DFT (r2SCAN) predicts that low quartz (SiO2) (absolute temperature 300 K) has a κ_ph ∥ a of 5.1 W/(m·K), a b-axis lattice thermal conductivity of 5.1 W/(m·K) and a lattice thermal conductivity along [001] of 9.1 W/(m·K). Experiment gives SiO2 (P3221) a thermal conductivity of 6.21 W/(m K) (single crystal, in the basal plane, 300 K, TPRC recommended value from compiled measurements) and a thermal conductivity of 0.104 W/(cm K) (quartz, single crystal, along c, 300 K, recommended values, high purity).
r2SCAN+rVV10 gives Ba2SrBi2 (P-3m1, no. 164) (absolute temperature 600 K) a lattice thermal conductivity κ_L of 0.48 W/(m·K), an isotopically pure lattice thermal conductivity of 0.48 W/(m·K), a phonon thermal conductivity for a grain size of 100 nm of 0.40 W/(m·K), a thermal diffusivity due to phonons of 0.52 mm²/s, a C_V/V of 0.93 MJ/(m³ K) and a heat-capacity-weighted anharmonic phonon linewidth as a percentage of frequency of 7.3.
r2SCAN+rVV10 gives Cu2MgSiTe3S (Cm, no. 8) (absolute temperature 300 K) a κ_ph ∥ a of 5.1 W/(m·K), a b-axis lattice thermal conductivity of 4.6 W/(m·K) and a lattice thermal conductivity along [001] of 4.6 W/(m·K).
DFT (r2SCAN) predicts that Cu2CdSnSe2S2 (C2, no. 5) (absolute temperature 300 K) has a lattice thermal conductivity κ_L of 4.3 W/(m·K), an isotopically pure lattice thermal conductivity of 4.3 W/(m·K), a phonon thermal conductivity for a grain size of 100 nm of 1.9 W/(m·K), a thermal diffusivity due to phonons of 2.5 mm²/s, a C_V/V of 1.71 MJ/(m³ K) and a heat-capacity-weighted anharmonic phonon linewidth as a percentage of frequency of 3.6.
DFT (r2SCAN) gives ZnNbO3F (C2/m) (at 600 K) a lattice thermal conductivity κ_L of 2.8 W/(m·K), an isotopically pure lattice thermal conductivity of 2.8 W/(m·K), a phonon thermal conductivity for a grain size of 100 nm of 2.4 W/(m·K), a thermal diffusivity due to phonons of 0.96 mm²/s, a C_V/V of 2.87 MJ/(m³ K) and a heat-capacity-weighted anharmonic phonon linewidth as a percentage of frequency of 6.5.
DFT (r2SCAN) gives InGa3N4 (Cm, no. 8) (absolute temperature 600 K) a lattice thermal conductivity κ_L of 34 W/(m·K), an isotopically pure lattice thermal conductivity of 35 W/(m·K), a phonon thermal conductivity for a grain size of 100 nm of 16 W/(m·K), a thermal diffusivity due to phonons of 11 mm²/s, a C_V/V of 3.05 MJ/(m³ K) and a heat-capacity-weighted anharmonic phonon linewidth as a percentage of frequency of 0.69.
DFT (r2SCAN) predicts that Be2Si2As3P (C2, no. 5) (absolute temperature 300 K) has a lattice thermal conductivity κ_L of 91 W/(m·K), an isotopically pure lattice thermal conductivity of 92 W/(m·K), a phonon thermal conductivity for a grain size of 100 nm of 20 W/(m·K), a thermal diffusivity due to phonons of 50 mm²/s, a C_V/V of 1.81 MJ/(m³ K) and a heat-capacity-weighted anharmonic phonon linewidth as a percentage of frequency of 0.28.
r2SCAN+U gives SrCo2Fe(PO4)3 (Imma, no. 74) (absolute temperature 600 K) a lattice thermal conductivity κ_L of 2.2 W/(m·K), an isotopically pure lattice thermal conductivity of 2.2 W/(m·K), a phonon thermal conductivity for a grain size of 100 nm of 1.8 W/(m·K), a thermal diffusivity due to phonons of 0.72 mm²/s, a C_V/V of 3.03 MJ/(m³ K) and a heat-capacity-weighted anharmonic phonon linewidth as a percentage of frequency of 3.7.
DFT (r2SCAN) predicts that bcc Cr (absolute temperature 300 K) has a lattice thermal conductivity κ_L of 290 W/(m·K), an isotopically pure lattice thermal conductivity of 650 W/(m·K), a phonon thermal conductivity for a grain size of 100 nm of 91 W/(m·K), a thermal diffusivity due to phonons of 100 mm²/s, a C_V/V of 2.86 MJ/(m³ K) and a heat-capacity-weighted anharmonic phonon linewidth as a percentage of frequency of 0.056. In experiments on Cr (Im-3m), the thermal conductivity is 93.7 W/(m K) (300 K).
r2SCAN+U gives MnSiO3 (P21/c) (at 300 K) a lattice thermal conductivity κ_L of 3.8 W/(m·K), an isotopically pure lattice thermal conductivity of 3.8 W/(m·K), a phonon thermal conductivity for a grain size of 100 nm of 2.9 W/(m·K), a thermal diffusivity due to phonons of 1.5 mm²/s, a C_V/V of 2.46 MJ/(m³ K) and a heat-capacity-weighted anharmonic phonon linewidth as a percentage of frequency of 2.4.
r2SCAN+rVV10 gives Ta2PdSe2S4 (C2/m, no. 12) (absolute temperature 600 K) a lattice thermal conductivity κ_L of 7.4 W/(m·K), an isotopically pure lattice thermal conductivity of 7.5 W/(m·K), a phonon thermal conductivity for a grain size of 100 nm of 4.7 W/(m·K), a thermal diffusivity due to phonons of 3.8 mm²/s, a C_V/V of 1.98 MJ/(m³ K) and a heat-capacity-weighted anharmonic phonon linewidth as a percentage of frequency of 2.2.
r2SCAN+rVV10 predicts that Cd2ZnSe3 (Imm2, no. 44) (absolute temperature 300 K) has a lattice thermal conductivity κ_L of 5.1 W/(m·K), an isotopically pure lattice thermal conductivity of 5.2 W/(m·K), a phonon thermal conductivity for a grain size of 100 nm of 2.6 W/(m·K), a thermal diffusivity due to phonons of 3.4 mm²/s, a C_V/V of 1.51 MJ/(m³ K) and a heat-capacity-weighted anharmonic phonon linewidth as a percentage of frequency of 2.3. In experiments on Cd2ZnSe3 (alloy, P63mc), the thermal conductivity is 2.449 W/(m K) (295 K, photopyroelectric diffusivity and effusivity).
r2SCAN+rVV10 gives ZrS3 (P21/m, no. 11) (absolute temperature 300 K) a κ_ph ∥ a of 12 W/(m·K), a b-axis lattice thermal conductivity of 23 W/(m·K) and a lattice thermal conductivity along [001] of 1.9 W/(m·K).
r2SCAN+rVV10 predicts that NaSnP (P63mc, no. 186) (absolute temperature 300 K) has a lattice thermal conductivity κ_L of 4.0 W/(m·K), an isotopically pure lattice thermal conductivity of 4.1 W/(m·K), a phonon thermal conductivity for a grain size of 100 nm of 2.8 W/(m·K), a thermal diffusivity due to phonons of 2.6 mm²/s, a C_V/V of 1.54 MJ/(m³ K) and a heat-capacity-weighted anharmonic phonon linewidth as a percentage of frequency of 2.9.
DFT (r2SCAN) predicts that Ba3Rh2O9 (R-3c) (at 300 K) has a κ_ph ∥ a of 2.4 W/(m·K), a b-axis lattice thermal conductivity of 2.4 W/(m·K) and a lattice thermal conductivity along [001] of 2.1 W/(m·K).
DFT (r2SCAN) predicts that Ag2MgSnS4 (I-4, no. 82) (absolute temperature 300 K) has a κ_ph ∥ a of 0.75 W/(m·K), a b-axis lattice thermal conductivity of 0.75 W/(m·K) and a lattice thermal conductivity along [001] of 0.71 W/(m·K).
DFT (r2SCAN) predicts that Ca2B2O5 (P21/c, no. 14) (absolute temperature 600 K) has a lattice thermal conductivity κ_L of 2.1 W/(m·K), an isotopically pure lattice thermal conductivity of 2.2 W/(m·K), a phonon thermal conductivity for a grain size of 100 nm of 1.9 W/(m·K), a thermal diffusivity due to phonons of 0.72 mm²/s, a C_V/V of 2.92 MJ/(m³ K) and a heat-capacity-weighted anharmonic phonon linewidth as a percentage of frequency of 4.9.
r2SCAN+rVV10 gives Cd4Te3Se (Pmm2) (at 300 K) a lattice thermal conductivity κ_L of 3.8 W/(m·K), an isotopically pure lattice thermal conductivity of 3.8 W/(m·K), a phonon thermal conductivity for a grain size of 100 nm of 1.8 W/(m·K), a thermal diffusivity due to phonons of 3.1 mm²/s, a C_V/V of 1.22 MJ/(m³ K) and a heat-capacity-weighted anharmonic phonon linewidth as a percentage of frequency of 3.1.
DFT (r2SCAN) predicts that Zn5In2S8 (I-4m2, no. 119) (absolute temperature 600 K) has a κ_ph ∥ a of 4.3 W/(m·K), a b-axis lattice thermal conductivity of 4.3 W/(m·K) and a lattice thermal conductivity along [001] of 4.7 W/(m·K).
r2SCAN+U predicts that BaNi(PO4)2 (P-3, no. 147) (absolute temperature 600 K) has a κ_ph ∥ a of 3.2 W/(m·K), a b-axis lattice thermal conductivity of 3.2 W/(m·K) and a lattice thermal conductivity along [001] of 1.4 W/(m·K).
DFT (r2SCAN) gives AuSbO3 (C2/m) (at 600 K) a lattice thermal conductivity κ_L of 6.8 W/(m·K), an isotopically pure lattice thermal conductivity of 6.8 W/(m·K), a phonon thermal conductivity for a grain size of 100 nm of 4.6 W/(m·K), a thermal diffusivity due to phonons of 2.8 mm²/s, a C_V/V of 2.47 MJ/(m³ K) and a heat-capacity-weighted anharmonic phonon linewidth as a percentage of frequency of 2.5.
DFT (r2SCAN) gives Li3Gd(BO3)2 (P21/c, no. 14) (absolute temperature 600 K) a lattice thermal conductivity κ_L of 1.9 W/(m·K), an isotopically pure lattice thermal conductivity of 1.9 W/(m·K), a phonon thermal conductivity for a grain size of 100 nm of 1.7 W/(m·K), a thermal diffusivity due to phonons of 0.55 mm²/s, a C_V/V of 3.40 MJ/(m³ K) and a heat-capacity-weighted anharmonic phonon linewidth as a percentage of frequency of 5.4.
DFT (r2SCAN) predicts that TaRhSn (F-43m, no. 216) (absolute temperature 600 K) has a lattice thermal conductivity κ_L of 9.2 W/(m·K), an isotopically pure lattice thermal conductivity of 9.3 W/(m·K), a phonon thermal conductivity for a grain size of 100 nm of 6.1 W/(m·K), a thermal diffusivity due to phonons of 4.4 mm²/s, a C_V/V of 2.10 MJ/(m³ K) and a heat-capacity-weighted anharmonic phonon linewidth as a percentage of frequency of 1.2.
r2SCAN+rVV10 gives InSe (Pnnm, no. 58) (absolute temperature 300 K) a lattice thermal conductivity κ_L of 3.9 W/(m·K), an isotopically pure lattice thermal conductivity of 4.0 W/(m·K), a phonon thermal conductivity for a grain size of 100 nm of 2.4 W/(m·K), a thermal diffusivity due to phonons of 2.6 mm²/s, a C_V/V of 1.52 MJ/(m³ K) and a heat-capacity-weighted anharmonic phonon linewidth as a percentage of frequency of 1.5. Measurements on InSe (γ, R3m) find a thermal conductivity of 1.74 W/(m K) (along c).